DFT results

AsPRu in Pmn21
functional: HSE
computed energy band gap: 1.02 eV
lab value: AsPRu (phase not stated): optical gap 0.8 eV (298 K, approximate, sintered powder, diffuse reflectance)

Sc3As2 in R-3m
functional: r2SCAN-L
computed energy band gap: 0.00 eV

O5Sc2Sr2 in C2/m
functional: SCAN
computed energy band gap: 4.19 eV

hexagonal delafossite CuO2Sc, [0001] axis strained by +2%, remaining dimensions unchanged
functional: DD-r2SCANH
computed energy band gap: 4.12 eV
lab value: unstrained CuO2Sc (phase not stated): optical gap 3.3 eV

Al2GaN3 in P3m1, (0001) plane strained biaxially by +2%, remaining dimensions unchanged
functional: mBJ
computed energy band gap: 3.82 eV
lab value: Al2GaN3 (alloy, P63mc): band gap 4.87 eV (film, optical transmittance and reflectance)

RbY2InS4 in P-6m2, +2% biaxial strain in the (11-20) plane, other dimensions held
functional: TASK
computed energy band gap: 2.69 eV

AsCdInS in R3m, +0.75% axial strain in the [0001] direction
functional: HSE
computed energy band gap: 0.84 eV

Al2CuMo in Pmmm
functional: r2SCAN+SOC
computed energy band gap: 0.00 eV

In6O12W in R-3, ε_biax = +3% in the (0001) plane
functional: LDA
computed energy band gap: 1.77 eV

I6LaNa2Tl in R3
functional: DD-RSH-CAM
computed energy band gap: 4.77 eV

potassium metagallate in I-42d
functional: r²SCAN
computed energy band gap: 3.74 eV

Ga3Al2AsSb4 in Imm2, +1.5% uniaxial strain along [010]
functional: r²SCAN
computed energy band gap: 0.55 eV